DFT results

At the PBE level, InAl3As3Sb [Cm] shows a hole effective mass mh* harmonically averaged over directions of 0.164 m0. At the RPBE level, a neutral Cd-on-As antisite in Cd2AsI [R3m] (28-atom cell) shows a theoretical largest spacing between adjacent energy levels near the Fermi level of 0.647 eV and a theoretical HOMO-LUMO energy gap ΔEHL of 0.000 eV. At the PBE0@PBE level, a 2D form of SnSSe [P3m1] (4-layer slab) (remark: doubtful) shows an ionization energy of 7.1 eV. According to PBEsol, a V_Mg⁰ center in ordered LaMg0.75Zn0.25 [Im-3m] (supercell size: 32 atoms) has a mean density of states in a window of roughly ±0.4 eV centred on EF of 1.042 states/eV per atom. According to PBEsol, a V_P⁰ center (site 2 of 3) in ordered Ta0.4Nb0.6P [P-6m2] (supercell size: 30 atoms, reference: pure elements) (remark: doubtful) has a formation enthalpy of 4.2 eV. At the PBE level, silver(III) oxide(010) [Fdd2] (9.6 Å slab) shows an ionization energy of 6.8 eV. At the PBEsol level, NiIn2 [I4/mcm] (remark: doubtful) shows a mean density of states in a window of roughly ±0.2 eV centred on EF of 0.468 states/eV per atom. According to r2SCAN, NiCuAl2(110) [P4/mmm] (8.3 Å slab) has a mean density of states in a window of roughly ±0.2 eV centred on EF of 0.363 states/eV per atom. As measured, SiO2 (P3121) has a volume of 12.58 Å³/atom (diffraction). According to PBEsol, quartz (silica) [P3_121] has a volume per atom of 13 Å3/atom. At the PBE+D3(BJ) level, a V_P⁰ center in LiHgP [R3m] ((111) biaxial strain ε = +3%, 24-atom cell, relative to the pure elements) (remark: doubtful) shows a formation enthalpy of 1.7 eV. According to LDA, a v_V⁰ center in TiVSi4 [P2/c] (supercell size: 24 atoms) has a mean density of states in a window of roughly ±0.4 eV centred on EF of 0.387 states/eV per atom. According to PBE, Al8As3PSb4 [R3m] (remark: doubtful: it includes the strain energy of another functional's geometry) has a mixing energy relative to Al2AsSb and Al2PSb in the R3m structure of 1.118 meV atom⁻¹.